Simulation summary

| crystal | symmetry | case | method | result | observed |
|---|---|---|---|---|---|
| SnIn2Zn6Sc6 | C2/m | - | PBEsol | average DOS within approximately ±0.4 eV of the Fermi level 0.803 states/eV per atom | - |
| Au4V | C2/m | - | HSE06 | average DOS within approximately ±0.4 eV of the Fermi level 0.227 states/eV per atom; largest local spin magnetic moment μ_spin 2.504 μ_B | Au4V (I4/m): ordered moment = 1 μB (for V, pulsed-field magnetization) |
| InAl3Zn4La4 | Pm | -1.5% [100] uniaxial strain | HISS | average DOS within approximately ±0.4 eV of the Fermi level 0.411 states/eV per atom; energy relative to the unstrained structure 1.622 meV per atom; applied uniaxial stress (σ > 0 for tension) -1.492 GPa | - |
| ordered Fe2Ga0.5Al2.5 | P4/mmm | NM calculation | HSE06 | average DOS within approximately ±0.4 eV of the Fermi level 0.366 states/eV per atom | - |